K14Fe4O13 (P21/c): calculated and measured properties

Volume. In the lab it is 18.75 Å³/atom (diffraction). Calculations give 18.57 Å³/atom with r2SCAN+U.